HSE06 hybrid DFT gives RbIO3 (R3m) a calculated energy band gap of 3.97 eV. Experiment gives it a band gap of 4.0 eV (powder). HSE06 hybrid DFT gives KI3Cl2 (P21/m) a calculated energy band gap of 2.79 eV. HSE06 hybrid DFT predicts that Ti3La4O12 (R-3) has a calculated energy band gap of 4.57 eV. Experiment gives it a band gap of 3.95 eV (powder, diffuse reflectance onset). HSE06+D3 predicts that MgSbO2Cl (P21/m) has a calculated energy band gap of 4.24 eV. r2SCAN meta-GGA gives Be2PtIr (Fm-3m) a calculated energy band gap of 0.00 eV. HSE06 hybrid DFT predicts that PtBaH4 (P21/c) has a calculated energy band gap of 3.52 eV. r²SCAN+rVV10 gives Be2Hf (P6/mmm) a calculated energy band gap of 0.00 eV. DD-r²SCANH with spin-orbit coupling predicts that K2UO4 (I4/mmm) has a calculated energy band gap of 4.53 eV. HSE06 hybrid DFT gives Cs2CN2HCl (Pnma) a calculated energy band gap of 5.13 eV. DD-r²SCANH with spin-orbit coupling predicts that SrCdAsH (P3m1) has a calculated energy band gap of 2.00 eV. HSE06 hybrid DFT gives LiSrAs (P63/mmc) a calculated energy band gap of 1.86 eV. r2SCAN meta-GGA predicts that SnRb4Si2Te6 (C2) has a calculated energy band gap of 1.77 eV. HSE06 hybrid DFT gives WMg2Ba2Sb2O12 (P312) a calculated energy band gap of 4.20 eV. HSE06 hybrid DFT predicts that SrBaSeS (R3m) has a calculated energy band gap of 3.00 eV. r²SCAN+rVV10 predicts that HgTl2SiTe4 (I-42m) has a calculated energy band gap of 0.62 eV. DFT (PBEsol) predicts that YAlSi3 (Imma) has a calculated energy band gap of 0.00 eV.